Calculated properties

Compound; Symmetry; Case; experiment; Method; Remark; Result
Al2PAs; No. 156; +1.2% biaxial strain in the (0001) plane; -; LDA; -; volume per atom 21.6 Å3/atom
ZrPt2Si2; No. 139; -; -; PBEsol; -; min. optical phonon freq. at Γ (imag. as negative) -58.45 cm^-1
Sc4AgRh3; No. 229; -; -; PBEsol; -; "density of states N(E) averaged over approximately E_F ± 0.4 eV 0.606 states/eV per atom; VRH shear modulus G 34.67 GPa; isotropic Young's modulus in the Voigt–Reuss–Hill (VRH) scheme 95.90 GPa; Γ-point frequency of the computational cell's topmost phonon branch 277.7 cm^-1; alloy formation enthalpy from the Pm-3m parent compounds ScRh and ScAg 44.00 meV atom⁻¹; Voigt-Reuss-Hill Poisson ratio ν_VRH 0.383"
TiNbMoAl5; No. 123; -; -; PBEsol; -; formation energy -0.27 eV per atom
rhombohedral antimony; -; +2% biaxial strain in the (10-10) plane; unstrained Sb (R-3m): volume 30.14 Å³/atom (diffraction); PBE; -; volume per atom 33.4 Å3/atom
L10 AuCu; -; -; formation enthalpy -18 kJ/mol (at 320 K, by liquid tin solution calorimetry); PBE; -; formation energy -0.06 eV per atom
TiNbCo6; No. 187; -; -; SevenNet-l3i5 (machine-learned potential); -; "VRH shear modulus G 53.88 GPa; isotropic Young's modulus in the Voigt–Reuss–Hill (VRH) scheme 149.0 GPa; C11 280.8 GPa; C12 184.0 GPa; C13 163.0 GPa; C33 331.1 GPa"
chalcopyrite GaAlAs2; -; -; -; GFN1-xTB (tight binding); -; "C44 38.01 GPa; Voigt-Reuss-Hill Poisson ratio ν_VRH 0.296; Vickers hardness (empirical model) 4.388 GPa; polycrystalline longitudinal sound velocity 4.726 km s⁻¹; v_t (polycrystal) 2.545 km s⁻¹; Debye temperature from elastic constants 298.3 K"
Sn4Sb3As; No. 221; -; -; AM05; doubtful: it includes the strain energy of another functional's geometry; alloy formation enthalpy from the Fm-3m parent compounds SnAs and SnSb 26.65 meV atom⁻¹
InAlP2; No. 115; on the lattice of GaAlP2; Al0.5In0.5P (alloy, F-43m): smallest direct gap 2.61 eV (film, 6e+17 carriers per cm³, p-type cladding layer in laser structure, photoreflectance); HSE06@PBE; -; computed minimum direct energy gap 2.470 eV
delta′-niobium nitride; No. 194; +2% biaxial strain in the (0001) plane, other dimensions held; -; r2SCAN; -; "basal-plane ρλ 27.54 10⁻¹⁶ Ω m²; (ρλ)_c 19.05 10⁻¹⁶ Ω m²; strain energy 21.22 meV atom⁻¹; mean in-plane stress σ_∥ (positive = tensile) 15.23 GPa"
NbW3; Pm-3m; -; -; PET-MAD-S 1.6 (machine-learned potential); without LO-TO splitting; maximum zone-center phonon frequency (no LO-TO splitting) 258 cm^-1